* MgHgZnSe$_3$ in P3m1, In replacing Hg (InHg), 1 of 4 replaced: GGA-PBEsol substitution energy 0.0 eV
* VTa$_4$NbC$_6$ in P-3m1: r²SCAN lattice constant a 3.132 Å, lattice constant c 15.25 Å
* gamma-GaSe in R3m, Mg replacing Ga (MgGa) (site 1 of 2), 1 of 14 replaced: r2SCAN+rVV10 theoretical widest gap near the Fermi level 1.140 eV, theoretical gap between filled and empty levels 0.000 eV; vs measured: undoped GaSe (R3m): band gap = 2.0 eV
* SrLa$_4$Se$_5$ in I4/mmm, (110) slab, film 9.1 angstroms in thickness: GGA-PBEsol density of states within about 0.2 eV of the Fermi level 0.482 states/eV per atom
* Ca$_2$Pt$_4$Ga$_3$Al in P-4m2, neutral interstitial Ca ($\mathrm{Ca_{i}}$), simulation box of 30 atoms: HSEsol density of states within about 0.4 eV of the Fermi level 0.317 states/eV per atom
* Hf$_2$Zr$_2$SnS$_{10}$ in C2/m, sheet, 1L: r2SCAN+D3(BJ) cleavage energy 0.3 J/m2
* RhSn$_2$ in I4/mcm: WC density of states within about 0.4 eV of the Fermi level 0.390 states/eV per atom
* Ni$_2$Si in Pmmn, (010) slab, film 9.4 angstroms in thickness: HSE theoretical band gap 0.0 eV; vs measured: bulk Ni2Si (Pnma): band gap = 0 eV (metallic, no gap)
* NaLiInGaS4 in I-4: SevenNet-0 (machine-learned potential) (remark: doubtful: the cell and its end members may not have kept one structure) energy of mixing from Li2InGaS4 and Na2InGaS4 in the I-4 structure 19.14 meV/atom
* In$_5$NP$_4$ in R3m, (11-20) slab, film 8.1 angstroms in thickness: HSE ionization energy 5.7 eV
* RuCu$_3$O$_6$ in R-3, Rh replacing Ru (RhRu) (site 1 of 2), 1 of 4 replaced: GGA-PBEsol (remark: doubtful) substitution energy 1.0 eV
* CaMgRu$_2$O$_6$ in P312: HSE (remark: not the ground state) net magnetic moment 0.2 μB/atom